Simulation summary

ZnSnPAs in I212121
functional: SevenNet-l3i5 (machine-learned potential)
E<sub>f</sub>: -0.21 eV/atom

Zr<sub>5</sub>HfN<sub>6</sub> in C2/m, monoclinic, +1.5% biaxial strain parallel to (010)
functional: r²SCAN
longest Hf–X distance (X = first-shell neighbor): 2.275 angstrom
ε<sub>⊥</sub> (normal to the (010) plane): -0.999 %

WMoS4 in P-6m2, -2% biaxial strain in the (0001) plane
functional: PET-OMat-S+D3(BJ) (machine-learned potential)
minimum optical phonon frequency ω<sub>min</sub> at the Γ point (imaginary modes negative): 24.64 cm^-1

ZnCdSe<sub>2</sub> in P3m1, trigonal
functional: LDA
E<sub>f</sub>: -0.57 eV/atom

rocksalt sodium chloride, under 2 GPa
functional: PBE
average volume per atom: 21.3 Å³ per atom
experimental value: NaCl (Fm-3m) at ambient pressure: volume = 21.99 Å³/atom (293 K, diffraction)

boron nitride (BN) in P-6m2, hexagonal
functional: r2SCAN+rVV10
minimum optical phonon frequency ω<sub>min</sub> at the Γ point (imaginary modes negative): 54.99 cm^-1

AlRu<sub>2</sub>W in Fm-3m, cubic
functional: MACE-MPA-0 (machine-learned potential)
remark: without LO-TO splitting
highest optical phonon frequency at Γ: 303 cm^-1

cubic gallium nitride
functional: r²SCAN
Hill shear modulus: 113.2 GPa
Young's modulus E in the Hill approximation: 285.3 GPa
C11: 284.8 GPa
C12: 154.7 GPa
C44: 164.1 GPa
experimental value: C11 = 285 GPa (4.7 K, picosecond acoustics); GaN (F-43m): Young's modulus = 293 GPa (film, Berkovich nanoindentation), C12 = 149 GPa (film, 515 nm, 295 K, surface Brillouin scattering), C44 = 157.7 GPa (film, 515 nm, 295 K, surface Brillouin scattering); GaN (P63mc): shear modulus = 123 GPa (isotropic average of measured elastic constants)